When α-Ta2C in P-3m1 is calculated with PET-MAD-S 1.6 (machine-learned potential) (remark: without LO-TO splitting), the highest zone-center phonon frequency is 606 cm-1. When Ti2Nb3CN4 in Immm is calculated with PET-OMAD-S (machine-learned potential) (remark: without LO-TO splitting), the highest zone-center phonon frequency is 669 cm-1. When ZrV2N3 in I4/mmm is calculated with PET-OMAD-S (machine-learned potential) (remark: without LO-TO splitting), the highest zone-center phonon frequency is 659 cm-1. When naquite (iron monosilicide) is calculated with SevenNet-0 (machine-learned potential) (remark: without LO-TO splitting), the highest zone-center phonon frequency is 401 cm-1. Measurements on it find a highest zone-centre phonon of 454 cm⁻¹ (cubic B20, single crystal, 4 K, far-infrared reflectivity). When ZrSiTe (zirconium silicon telluride) in P4/nmm (+1% biaxial strain parallel to (100), zero out-of-plane strain) is calculated with r2SCAN+rVV10 (remark: without LO-TO splitting), the highest zone-center phonon frequency is 339 cm-1. We ran SevenNet-0 (machine-learned potential) on K2IBr in P4/mmm (remark: without LO-TO splitting) and found that its highest zone-center phonon frequency is 125 cm-1. We ran PET-OMat-S (machine-learned potential) on LiPt2In3 in R3m (remark: without LO-TO splitting) and found that its highest zone-center phonon frequency is 258 cm-1. We ran Stillinger-Weber (force field) on a freestanding sheet of MoSeTe (ε_biax = +1.2% in plane) (remark: without LO-TO splitting) and found that its highest zone-center phonon frequency is 379 cm-1. We ran bond-order (force field) on GaAs (gallium arsenide) (uniaxial strain ε = +3% along [110]) (remark: without LO-TO splitting) and found that its highest zone-center phonon frequency is 301 cm-1. In experiments on unstrained GaAs (F-43m), the highest zone-centre phonon is 268.2 cm⁻¹ (far-infrared ellipsometry). We ran PBEsol on MgZnO2 in R-3m (-3% uniaxial strain along [0001], other dimensions held) (remark: without LO-TO splitting) and found that its highest zone-center phonon frequency is 555 cm-1. We ran Stillinger-Weber (force field) on HgZn2S3 in P3m1 (remark: without LO-TO splitting) and found that its highest zone-center phonon frequency is 458 cm-1. When K2WO4 (potassium tungstate) in C2/m is calculated with PET-OMAD-S (machine-learned potential) (remark: without LO-TO splitting), the highest zone-center phonon frequency is 916 cm-1. Experimentally, it has a highest zone-centre phonon of 927 cm⁻¹ (powder, Raman spectroscopy). When AgCo5Sn2 in Pm is calculated with MACE-MPA-0 (machine-learned potential) (remark: without LO-TO splitting), the highest zone-center phonon frequency is 214 cm-1. We ran rigid-ion Morse (force field) on ZrTiO4 (zirconium titanate) in Cmmm (+1.6% biaxial strain parallel to (100)) (remark: without LO-TO splitting) and found that its highest zone-center phonon frequency is 882 cm-1. In the lab, unstrained ZrTiO4 (alloy, Pbcn) shows a highest zone-centre phonon of 799 cm⁻¹ (Raman spectroscopy). We ran PET-OMAD-S (machine-learned potential) on TaNb2P3 in P-6m2 (remark: without LO-TO splitting) and found that its highest zone-center phonon frequency is 393 cm-1. When SnSiO4 in P2_1 is calculated with PBE (remark: without LO-TO splitting), the highest zone-center phonon frequency is 1064 cm-1.